Simulation summary

LaRuIrB₂ (I-4m2, No. 119) by r2SCAN+rVV10 → average DOS within approximately ±0.2 eV of the Fermi level 0.242 states/eV per atom
Gd₂MnCo₂ (Immm, No. 71) by r2SCAN → average DOS within approximately ±0.2 eV of the Fermi level 0.676 states/eV per atom, degree of spin polarisation around E_F 36.25 %, largest local spin magnetic moment μ_spin 7.516 μ_B
LaNiIn₃ (I-4m2, No. 119) by r2SCAN → average DOS within approximately ±0.2 eV of the Fermi level 0.607 states/eV per atom
BaRhCoP₂ (I-4m2, No. 119) by PBEsol+SOC → average DOS within approximately ±0.2 eV of the Fermi level 0.845 states/eV per atom
ScZrRuCo (P4mm, No. 99), ε_biax = +2.4% in the (100) plane by TPSS → average DOS within approximately ±0.2 eV of the Fermi level 0.447 states/eV per atom, Fermi-surface average of v_F 3.281 10⁵ m/s
HfTiAl2 (P4/mmm) by r2SCAN → average DOS within approximately ±0.2 eV of the Fermi level 0.718 states/eV per atom, Fermi-surface average of v_F 4.581 10⁵ m/s, free-carrier plasma energy averaged over all directions 5.197 eV, ω_p (basal plane) 5.391 eV, free-carrier plasma energy in the c direction 4.787 eV, bulk resistivity × MFP, directional mean 9.440 10⁻¹⁶ Ω m²
ordered GaP₀.₂₅Sb₀.₇₅ (P3m1, No. 156) by TASK → average DOS within approximately ±0.2 eV of the Fermi level 0.020 states/eV per atom
Mg5In (P-62m) by HSE06 → average DOS within approximately ±0.2 eV of the Fermi level 0.411 states/eV per atom
Zr₂N (P-3m1, No. 164) by r2SCAN → average DOS within approximately ±0.2 eV of the Fermi level 0.898 states/eV per atom, Fermi-surface average of v_F 2.741 10⁵ m/s
GeSiC (P3m1, No. 156), -3% axial strain in the [0001] direction by r2SCAN → average DOS within approximately ±0.2 eV of the Fermi level 0.164 states/eV per atom, applied uniaxial stress (σ > 0 for tension) -7.807 GPa
MoAs (P-6m2, No. 187), -3% axial strain in the [0001] direction by rSCAN → average DOS within approximately ±0.2 eV of the Fermi level 0.495 states/eV per atom, Fermi-surface average of v_F 5.033 10⁵ m/s, strain energy 15.30 meV per atom, applied uniaxial stress (σ > 0 for tension) -10.11 GPa
CeCuGe (P6₃/mmc, No. 194), ε_biax = +0.8% in the (0001) plane by AM05+SOC → average DOS within approximately ±0.2 eV of the Fermi level 2.962 states/eV per atom, largest local spin magnetic moment μ_spin 0.617 μ_B, magnitude of the largest atomic orbital magnetic moment 0.435 μ_B [observed: unstrained CeCuGe (P63/mmc): ordered moment 1.11 μB (for Ce, 1.5 K, neutron powder diffraction)]
Y₂MgAl (P4/mmm, No. 123), constrained to the Y₂ZnAl lattice by HSE12s → average DOS within approximately ±0.2 eV of the Fermi level 0.483 states/eV per atom, Fermi-surface average of v_F 3.946 10⁵ m/s
PdFeOTe (P4/nmm, No. 129), at 3 gigapascals by mBEEF (remark: doubtful: it relaxed to a cell whose proportions differ from the given one's by over 8%) → average DOS within approximately ±0.2 eV of the Fermi level 0.429 states/eV per atom, degree of spin polarisation around E_F -34.81 %, largest local spin magnetic moment μ_spin 3.825 μ_B
Sn2Mo2CGe3 (Pmm2) by PBEsol → average DOS within approximately ±0.2 eV of the Fermi level 0.690 states/eV per atom
VPt (P4/mmm), +1.5% biaxial strain in the (100) plane by r2SCAN → average DOS within approximately ±0.2 eV of the Fermi level 0.651 states/eV per atom, Fermi-surface average of v_F 4.768 10⁵ m/s, strain energy 11.71 meV per atom, average in-plane normal stress (+ tensile, − compressive) 8.686 GPa
Sc₃Te (Cmcm, No. 63), constrained to the Sc₃Se lattice by rMS-RPBEl → average DOS within approximately ±0.2 eV of the Fermi level 0.996 states/eV per atom
rhombohedral LaFeO3 (R-3c) by PBEsol+SOC → average DOS within approximately ±0.2 eV of the Fermi level 0.587 states/eV per atom, largest local spin magnetic moment μ_spin 3.184 μ_B, magnitude of the largest atomic orbital magnetic moment 0.061 μ_B [observed: LaFeO3 (orthorhombic perovskite, Pnma): ordered moment 4.6 μB (for Fe)]
Sc4As3Se (Pm-3m) by r2SCAN+SOC → average DOS within approximately ±0.2 eV of the Fermi level 0.221 states/eV per atom
VTaSi (P4/nmm, No. 129), constrained to the HfTaSi lattice by PBEsol → average DOS within approximately ±0.2 eV of the Fermi level 0.960 states/eV per atom, free-carrier plasma energy averaged over all directions 3.352 eV, ω_p (basal plane) 3.749 eV, free-carrier plasma energy in the c direction 2.364 eV, bulk resistivity × MFP, directional mean 13.94 10⁻¹⁶ Ω m², ρλ perpendicular to the c-axis 12.09 10⁻¹⁶ Ω m²
ordered Sn₀.₅Ge₁.₅C (Cm, No. 8) by SCAN → average DOS within approximately ±0.2 eV of the Fermi level 0.287 states/eV per atom
Co2FeAl (Fm-3m) by HSE06 → average DOS within approximately ±0.2 eV of the Fermi level 0.401 states/eV per atom, degree of spin polarisation around E_F -30.42 %, largest local spin magnetic moment μ_spin 3.174 μ_B [observed: CoFe0.5Al0.5 (Pm-3m): ordered moment 2.68 μB (film, 10 nm, for Fe, 300 K, XMCD sum rules)]
CaPdAg (Imma) by rev-vdW-DF2 → average DOS within approximately ±0.2 eV of the Fermi level 0.336 states/eV per atom
RhPdO₂ (R-3m, No. 166) by WC+SOC → average DOS within approximately ±0.2 eV of the Fermi level 0.172 states/eV per atom, Fermi-surface average of v_F 5.123 10⁵ m/s
AgCu₄ (I4/m, No. 87) by r2SCAN+SOC → average DOS within approximately ±0.2 eV of the Fermi level 0.282 states/eV per atom
PdCu₃ (Cmcm, No. 63) by LDA → average DOS within approximately ±0.2 eV of the Fermi level 0.337 states/eV per atom
NbCoRuSi₂ (I-4m2, No. 119), constrained to the NbCoNiSi₂ lattice by TM → average DOS within approximately ±0.2 eV of the Fermi level 0.668 states/eV per atom
Pd3TeS3Se2 (P3m1) by rVV10 → average DOS within approximately ±0.2 eV of the Fermi level 0.420 states/eV per atom
InBi (P4/nmm, No. 129) by vdW-DF3-opt1 → average DOS within approximately ±0.2 eV of the Fermi level 0.264 states/eV per atom
Ta4Nb3 (I4/mmm) by LDA → average DOS within approximately ±0.2 eV of the Fermi level 1.397 states/eV per atom
MgHf₃O₄ (Pm-3m, No. 221), constrained to the MgHf₃N₄ lattice by PBEsol → average DOS within approximately ±0.2 eV of the Fermi level 0.521 states/eV per atom
In₇Sn₂ (P-31m, No. 162), (11-20) plane strained biaxially by +1.6%, remaining dimensions unchanged by HSE12s (remark: doubtful) → average DOS within approximately ±0.2 eV of the Fermi level 0.422 states/eV per atom